Compound  Symmetry  System  experimental value  Theory  Remark  Result
Lu$_3$AlO$_6$  R-3, rhombohedral  -  -  r2SCANh  -  computed band gap 5.91 eV
Ruddlesden–Popper Li$_7$O$_2$Br$_3$  -  -  volume 14.66 Å³/atom (diffraction)  DFT-PBE  -  volume 15.2 Å³ per atom
Ni4H  P-43m  -  -  DFT (r2SCAN)  -  energy of formation 0.07 eV per atom
PbAc$_2$MgO$_6$  P2$_1$/c, monoclinic  -  -  DFT (r2SCAN)  -  energy to give off O2 2.23 eV per molecule; mass that the first step gives off as O2 2.0 %
MgBe$_2$As$_2$  P-3m1, trigonal  -  -  AFQMC on cohesion (against r2SCAN)  -  correction by AFQMC to the cohesive energy -0.09 eV per atom
HfCoGa  P-62m, hexagonal  -  -  DFT (r2SCAN)  -  energy of formation -0.51 eV per atom
Ra$_2$CaBr$_6$  I4/m, tetragonal  -  -  r2SCAN+rVV10  -  volume 33.9 Å³ per atom
MnVWO$_6$  P4$_2$nm, tetragonal  -  -  r2SCAN+U  the magnetic order is undecided  net moment 0.67 μB per atom
CrAs$_2$O$_7$  P-1, triclinic  element: Li  -  r2SCAN+U  -  mean voltage of filling it with Li 4.56 V; capacity on filling it with Li 84 mAh/g
LiNiPd$_2$  Cmmm, orthorhombic  transition: Curie  -  PBE linear response  -  Curie-Weiss temperature by linear response 190 K
IrIn$_3$  Pnma, orthorhombic  -  -  DFT (r2SCAN)  -  density 10.66 g/cm³; energy above competing phases -39 meV/atom; cohesive energy 3.85 eV/atom; states at Fermi level 0.37 per eV per atom
normal spinel Li$_2$ZnCl$_4$  -  -  -  r2SCAN+rVV10  -  net moment 0.00 μB per atom